{"compound": "K3Bi3Te2SSe3", "space_group": "#8", "method": "DFT (r2SCAN)", "average volume per atom [A^3/atom]": 32.2}
{"compound": "W-Cu-Ni compound W2CuNi", "space_group": "#123", "method": "WC", "average volume per atom [A^3/atom]": 13.4}
{"compound": "Co-Rh-Ni compound CoRh2Ni", "space_group": "#119", "system": "in the CoRh2Pt lattice", "method": "DFT (r2SCAN)", "softest optical mode frequency at q = 0 (negative if unstable) [cm⁻¹]": 136.4}
{"compound": "ordered Cd0.5Hg0.25Zn0.25S", "space_group": "#115", "method": "Stillinger-Weber (force field)", "shear modulus (VRH average) [GPa]": 32.09, "polycrystalline Young's modulus (Hill) [GPa]": 83.32, "elastic constant C11 [GPa]": 123.1, "elastic constant C12 [GPa]": 37.13, "elastic constant C13 [GPa]": 49.37, "elastic constant C33 [GPa]": 102.6}
{"compound": "Ca2Cd2SiGe", "space_group": "Imma", "method": "DFT (PBEsol)", "compression modulus [GPa]": 55}
{"compound": "Li4AgAu3O4", "space_group": "C2/m", "method": "DFT (r2SCAN)", "average volume per atom [A^3/atom]": 12.5}
{"compound": "beta-InCl", "space_group": "#63", "method": "hybrid DFT (HSE06)", "calculated minimum direct band gap [eV]": 2.151}
{"compound": "Ba2InPO6", "space_group": "#225", "system": "+2.25% (001) biaxial strain", "method": "DD-r2SCANH", "calculated band gap [eV]": 2.89}
{"compound": "rubidium gallium hydride (RbGaH4)", "space_group": "#216", "method": "r2SCAN+D3(BJ)-ATM", "remark": "without LO-TO splitting", "highest-frequency Γ mode without LO–TO splitting [cm⁻¹]": 1875}
{"compound": "Ta-W-Ru compound Ta3W2Ru", "space_group": "#123", "method": "DFT (r2SCAN)", "formation energy from the elements [eV atom⁻¹]": -0.25}
{"compound": "Cs2GeCl4Br2", "space_group": "#139", "method": "hybrid DFT (HSE06)", "remark": "without LO-TO splitting", "highest-frequency Γ mode without LO–TO splitting [cm⁻¹]": 297}
{"compound": "TeO2", "space_group": "#5", "system": "+1.5% (100) biaxial strain", "lab value": "unstrained TeO2 (alpha-TeO2 (paratellurite), P41212): smallest direct gap 3.79 eV (powder, diffuse reflectance spectroscopy)", "method": "HISS", "calculated minimum direct band gap [eV]": 4.916}